Calculations on ordered CdSiSb₁.₈₇₅P₀.₁₂₅ [C2, No. 5] with HSEsol yield a theoretical band-gap energy of 1.04 eV.
With r2SCAN+U, we obtain for triplite-type Co₂(PO₄)F a theoretical band-gap energy of 3.72 eV.
Calculations on LaRhO3 [Cmcm] with HSE06 hybrid DFT yield a theoretical band-gap energy of 2.48 eV. Experimentally, LaRhO3 (Pnma) has a band gap of 1.35 eV.
With HSE06 hybrid DFT, we obtain for KTlS3 [Cmc21] a theoretical band-gap energy of 1.68 eV.
With an optimally tuned hybrid with spin-orbit coupling, we obtain for sulvanite Cu3VS4 [P-43m] a theoretical band-gap energy of 2.18 eV. Measurements on it find an optical gap of 1.3 eV (at an unstated temperature, by infrared absorption).
With an optimally tuned hybrid with spin-orbit coupling, we obtain for Cu₄P₃Se₄ [P1̄, No. 2] a theoretical band-gap energy of 1.78 eV.
Calculations on quadruple perovskite SrCu₃Ru₄O₁₂ with r2SCAN meta-GGA yield a theoretical band-gap energy of 0.00 eV.
With HSE06 hybrid DFT, we obtain for Cd4TeS3 [P-43m] a theoretical band-gap energy of 1.64 eV.
Calculations on gallium hafnium nitride (GaHf₄N₃) [P6₃/mmc, No. 194] with r2SCAN meta-GGA yield a theoretical band-gap energy of 0.00 eV.
Calculations on intermetallic Cs₃Bi₄ [Immm, No. 71] with r2SCAN+rVV10 yield a theoretical band-gap energy of 0.00 eV.
With HSE06 hybrid DFT, we obtain for tantalum palladium selenide (Ta₂Pd₃Se₈) [Pbam, No. 55] a theoretical band-gap energy of 1.15 eV.
Calculations on zircon-type scandium vanadate [I4₁/amd, No. 141] with HSE06 hybrid DFT yield a theoretical band-gap energy of 4.16 eV. When it is measured, the optical gap is 3.49 eV (77 K, lowest band of the luminescence excitation spectrum).
Calculations on MgHgZn2Se4 [I-4] with HSE06 hybrid DFT yield a theoretical band-gap energy of 1.87 eV.
With HSE06 hybrid DFT, we obtain for ordered LiTa₀.₂₅Nb₀.₇₅O₃ [R3, No. 146] a theoretical band-gap energy of 5.04 eV. In experiments on LiTa0.25Nb0.75O3 (alloy, R3c), the band gap is 4.1 eV (diffuse reflectance).
With HSE06 hybrid DFT, we obtain for magnesium indium nitride (MgIn₂N₂) [R3̄m, No. 166] a theoretical band-gap energy of 1.06 eV.
With HSE06 hybrid DFT, we obtain for Y₁₅MnGe₁₆O₅₆ [Cm, No. 8] a theoretical band-gap energy of 2.79 eV.